Simulation summary

Q: What does PBE+D3(BJ) give for Mo3VS7Se in #8 (at 2 GPa)?
A: The volume is 16.7 Å³ per atom.

Q: What does rVV10 give for 6H-silicon carbide (started as P63mc (form 2))?
A: The volume is 10.6 Å³ per atom.
In the lab, it shows a volume of 10.36 Å³/atom (6-layer polytype, diffraction).

Task: estimate the GGA-PBE result for 4H-gold.
Answer: volume 18.2 Å³ per atom
In the lab, Au (Fm-3m) shows a volume of 16.88 Å³/atom (293 K, diffraction).

Task: estimate the MACE-MPA-0 (machine-learned potential) result for W3Zr2N5 in R-3m.
Answer: volume 11.2 Å³ per atom

Q: What does r2SCAN+D3(BJ) give for AlB3N4 in #25?
A: The volume is 10.3 Å³ per atom.

Q: What does SCAN give for Na3TlF6 in #225?
A: The volume is 15.7 Å³ per atom.

Q: What does r2SCAN meta-GGA give for Cs2CdSeSO6 in #160 (at 3 GPa)?
A: The volume is 17.2 Å³ per atom.

Q: What does PET-OMAD-S+D3(BJ) (machine-learned potential) give for WMoS2Se2 in #187?
A: The volume is 17.6 Å³ per atom.

Q: What does TPSS give for rutile titania in #136?
A: The volume is 10.6 Å³ per atom.
In experiments on it, the volume is 10.38 Å³/atom (diffraction).

Q: What does SevenNet-0 (machine-learned potential) give for Lu2ScAlO6 in I4/m (at 3 GPa)?
A: The volume is 10.9 Å³ per atom.

Q: What does rev-vdW-DF2 give for Al4B4N7P in #25?
A: The volume is 12.2 Å³ per atom.

Task: estimate the SevenNet-l3i5 (machine-learned potential) result for Heusler MnCo2Si.
Answer: volume 11.2 Å³ per atom
In experiments on it, the volume is 11.09 Å³/atom (diffraction).